Simulation summary

The (010) surface of Mg2AgInSe4 (Cm) (6.4 Å film) was studied in r2SCAN+rVV10, where its calculated direct band gap equals 1.287 eV. Within HISS, the Pb₃Sn₂SeTe₄ (110) surface (I4/mmm, #139) (9.5 Å thin film) is found to have a calculated direct band gap of 0.898 eV. A sheet of ZrSnSe4 (P21/m) (1 layer) was studied in rVV10, where its calculated direct band gap equals 0.967 eV. Within LDA, the (100) surface of SnGe (P21) (12.6 Å film, hydrogen-capped) is found to have a calculated direct band gap of 0.651 eV. The (11-20) surface of Ga3Al2N3P2 (R3m) (6.8 Å film) was studied in HSE06, where its calculated direct band gap equals 1.839 eV. Cd2Hg2ZnS5 (I-4m2) was studied in r²SCAN, where its calculated direct band gap equals 0.885 eV. InSnTe (R3̄m, #166) was studied in HSEsol, where its calculated direct band gap equals 0.177 eV. A sheet of TiSnPtS6 (Cm) (2 layers) was studied in HSE06, where its calculated direct band gap equals 1.748 eV and its directionally averaged hole effective mass (harmonic mean) equals 0.399 mₑ. Hf₃S₂Se₂Te₂ (C2, #5) was studied in GLLB-SC, where its calculated direct band gap equals 1.408 eV. Within HSE06, the BeHgS₂ (112̄0) surface (R3m, #160) (9.3 Å thin film) is found to have a calculated direct band gap of 2.414 eV. Within HSE06, the ordered InP₀.₅As₀.₅ (010) surface (Cm, #8) (10.6 Å thin film) is found to have a calculated direct band gap of 1.509 eV. An isolated sheet of TlGeF₂Br (P2₁/m, #11) (3L) was studied in HISS+SOC (remark: doubtful: the cell may not be fully relaxed), where its calculated direct band gap equals 3.712 eV. the sodium aurate (100) surface (Cmcm, #63) (5.4 Å thin film) was studied in HSE06, where its calculated direct band gap equals 2.764 eV. As measured, bulk MgTe (F-43m) has a band gap of 3.5 eV (quoted in the Experimental column of Table 1). A sheet of MgTe (R-3m) (1 layer) was studied in HSE12, where its calculated direct band gap equals 4.139 eV. The (110) surface of TiGeO4 (C2/m) (10.5 Å film) was studied in HISS, where its calculated direct band gap equals 5.342 eV. the ordered K₀.₂Na₀.₈I (110) surface (I4/mmm, #139) (9.8 Å thin film) was studied in HSEsol, where its calculated direct band gap equals 4.637 eV.